DFT results

| Compound | Symmetry | Case | experimental value | Theory | Remark | Result |
|---|---|---|---|---|---|---|
| ordered ZnS₀.₂Se₀.₆Te₀.₂ | R3m | - | - | MACE-MPA-0 (machine-learned potential) | - | enthalpy of formation -0.67 eV/atom |
| Ga₃PAs₂ | - | slab cut parallel to the (010) plane, ~10 Å slab cut parallel to {10-10} of the hexagonal parent structure, with Bi occupying the outermost As sites | - | r2SCAN | - | computed bandgap 0.00 eV |
| Zr₃RuRh₂ | P4/mmm | neutral Rh_Ru, vs. pure elements, 24 atoms/cell | - | optB86b-vdW | doubtful: it includes the strain energy of another functional's geometry | E_form -0.18 eV |
| SrZnO₂ | P3₁21 | neutral Znᵢ, 36-atom supercell | SrZnO2 (Pnma): band gap = 3.95 eV (nanostructure, optical absorption edge) | HSE06 | - | computed max. energy gap near EF 2.660 eV; computed highest occupied to lowest unoccupied eigenvalue gap 2.660 eV |
| chalcopyrite AgAlS₂ | I4̄2d | neutral V_Ag, 40-atom supercell | undoped AgAlS2 (chalcopyrite, I-42d): band gap = 3.13 eV | LDA | - | computed max. energy gap near EF 1.933 eV; computed highest occupied to lowest unoccupied eigenvalue gap 0.000 eV |
| La₃Mn₂N₅ | Immm | - | - | PBEsol | not the ground state | longitudinal acoustic velocity (polycrystalline average) 6.219 km/s; polycrystalline transverse sound velocity 3.472 km/s; Debye temperature (elastic) 480.0 K |
| NbW₄AlN₆ | P3m1 | neutral V_N (site 2 of 6), 48-atom supercell | - | HISS | - | density of electronic states g(E) within roughly 0.4 eV on either side of the Fermi level 0.396 states/eV per atom |
| ordered W₀.₈₇₅Mo₀.₁₂₅ | Im3̄m | - | - | r²SCAN+SOC | - | density of electronic states g(E) within roughly 0.4 eV on either side of the Fermi level 0.417 states/eV per atom |
| Co3PtAl4 | Im-3m | - | - | PBEsol+DMFT | - | long-time d-shell moment in the paramagnet (maximum over sites) 0.358 μ_B; maximum instantaneous local moment of a d shell 1.359 μ_B; quasi-particle mass in units of the bare band mass 1.688 |
| TiTa5Al2C4 | P-3m1 | Sc substituting for Ta (site 2 of 3), 1 in 20 | - | r²SCAN+SOC | - | density of electronic states g(E) within roughly 0.4 eV on either side of the Fermi level 0.278 states/eV per atom |
| Au | R3̄m | (0001)-oriented surface, 21.4 Å thick | Au (Fm-3m): work function = 5.2 eV (UPS) | r²SCAN+SOC | - | electron work function 5.23 eV |
| tetragonal Pt₂Si | - | - | - | vdW-DF-C09 | - | density of electronic states g(E) within roughly 0.4 eV on either side of the Fermi level 0.284 states/eV per atom |
| Hf₄Zr₂C₅ | R3̄m | Nb_Hf (site 1 of 2), on 1 of 12 sublattice sites | - | r2SCAN | - | density of electronic states g(E) within roughly 0.4 eV on either side of the Fermi level 0.378 states/eV per atom |
| AgZnInSe₃ | Cm | - | - | SevenNet-0 (machine-learned potential) | without LO-TO splitting | maximum zone-center phonon frequency (no LO-TO splitting) 201 cm⁻¹ |
| In₆PAs₄Sb | P3m1 | neutral V_In (site 5 of 6), vs. pure elements, 36 atoms/cell | - | HSE06 | doubtful: it includes the strain energy of another functional's geometry | E_form 2.42 eV |
| ordered Sn₀.₅Si₂Ge₁.₅C | Cm | - | - | HSE06 | - | density of electronic states g(E) within roughly 0.4 eV on either side of the Fermi level 0.114 states/eV per atom |
| CaSeO₄ | Cmce | Te_Se, on 1 of 4 sublattice sites | - | SOGGA | - | computed max. energy gap near EF 2.807 eV; computed highest occupied to lowest unoccupied eigenvalue gap 2.807 eV |
| MgPt₄Pd₄ | I4/mmm | neutral V_Pt, vs. pure elements, 27 atoms/cell | - | mBEEF | doubtful: it includes the strain energy of another functional's geometry | E_form 1.50 eV |
| AgC₄N₃ | Ima2 | Br_Ag, on 1 of 4 sublattice sites | - | HSE06 | - | computed max. energy gap near EF 3.066 eV; computed highest occupied to lowest unoccupied eigenvalue gap 3.066 eV |
| Ti₄Mo | P2₁/m | (001)-oriented surface, 8.0 Å thick | - | EAM (force field) | doubtful | surface energy γ 1.48 J/m^2 |
| Au₅Ag | Cmmm | Mg_Ag, on 1 of 6 sublattice sites | - | r2SCAN | - | unit cell dimension a 4.107 Å; cell parameter along the b axis 12.64 Å; unit cell dimension c 4.037 Å; ⟨d⟩ from the doped site to its 12 NNs 2.887 Å; lattice volume change on a per-atom basis -0.074 % |
| K₂SiP₂ | Ibam | - | - | HSE06 | - | computed max. energy gap near EF 1.965 eV; computed highest occupied to lowest unoccupied eigenvalue gap 1.965 eV |
| SrCaAg2As2 | P-3m1 | neutral Ag-on-As antisite, 24-atom cell | - | HSE06 | - | computed highest occupied to lowest unoccupied eigenvalue gap 0.000 eV |
| ordered KRhSe₁.₅S₀.₅ | Cm | - | - | PBEsol | - | enthalpy of formation -0.75 eV/atom |